Simulation summary

chalcopyrite copper indium diselenide by PET-OMAD-S (machine-learned potential) -> atomic volume 24 Å³ per atom; vs measured: volume = 24.29 Å³/atom (diffraction)
monoclinic Cd₂SSe₃Zn₂ (#6) by PBE -> atomic volume 26 Å³ per atom
rhombohedral C₂SiSn (#160) by PET-OMAD-S (machine-learned potential) -> atomic volume 13 Å³ per atom
AgCuCl2 (P3m1) by GFN1-xTB (tight binding) -> atomic volume 24 Å³ per atom
tetragonal CaGa₃Si (#107) by PET-OMat-S (machine-learned potential) -> atomic volume 20 Å³ per atom
monoclinic O₄TiW (#14) by PET-OMat-S (machine-learned potential) -> atomic volume 12 Å³ per atom
monoclinic AlIn₃N₄ (#6) by PBE -> atomic volume 15 Å³ per atom
orthorhombic Ta₂O₅ (tantalum pentoxide) (#59) by MACE-MPA-0 (machine-learned potential) (remark: doubtful) -> atomic volume 14 Å³ per atom; vs measured: Ta2O5 (Pmmm): volume = 12.73 Å³/atom (diffraction)